DFT results

We ran HISS on hexagonal MgLaPd (10-10) [P-62m, #189] (19.8 Å film) and found that its calculated band gap is 0.00 eV.
When CaRhSiN [P4/nmm] is calculated with HISS+SOC, the calculated band gap is 0.00 eV.
We ran HSE06 hybrid DFT on monoclinic K2MgZrSe4 [P2/m, #10] and found that its calculated band gap is 1.65 eV.
We ran r2SCAN meta-GGA on cubic BaZrO3 [Pm-3m] and found that its calculated band gap is 3.72 eV. In the lab, it shows a band gap of 5.1 eV (powder, UV-vis diffuse reflectance).